## orthorhombic SrBiO2I [Cmcm]
PBEsol results
remark: without LO-TO splitting
highest optical phonon frequency at Γ: 522 1/cm

## monoclinic Y2ScInN4 [C2/m], ε = +2.4% along [001], all other strain components zero
PBEsol results
remark: without LO-TO splitting
highest optical phonon frequency at Γ: 553 1/cm

## SrAu5 [P6/mmm], -1.5% uniaxial strain along [0001]
PET-OMat-S (machine-learned potential) results
remark: without LO-TO splitting
highest optical phonon frequency at Γ: 159 1/cm

## cubic BaF2 [Fm-3m], (110) plane strained biaxially by -3%
revTPSS results
remark: without LO-TO splitting
highest optical phonon frequency at Γ: 267 1/cm
experiment: unstrained BaF2 (fluorite, Fm-3m): highest zone-centre phonon 240.9 cm⁻¹ (single crystal, 300 K, Raman spectroscopy)

## PbCd2S2Se [P3m1]
PET-MAD-S 1.6 (machine-learned potential) results
remark: without LO-TO splitting
highest optical phonon frequency at Γ: 286 1/cm

## tetragonal ScGaN2 [P4/mmm]
PET-OMat-S (machine-learned potential) results
remark: without LO-TO splitting
highest optical phonon frequency at Γ: 537 1/cm

## GeSi13 [R3m]
MACE-MPA-0 (machine-learned potential) results
remark: without LO-TO splitting
highest optical phonon frequency at Γ: 420 1/cm

## monoclinic Pb2GeSi5 [Cm]
PET-OMat-S (machine-learned potential) results
remark: without LO-TO splitting
highest optical phonon frequency at Γ: 417 1/cm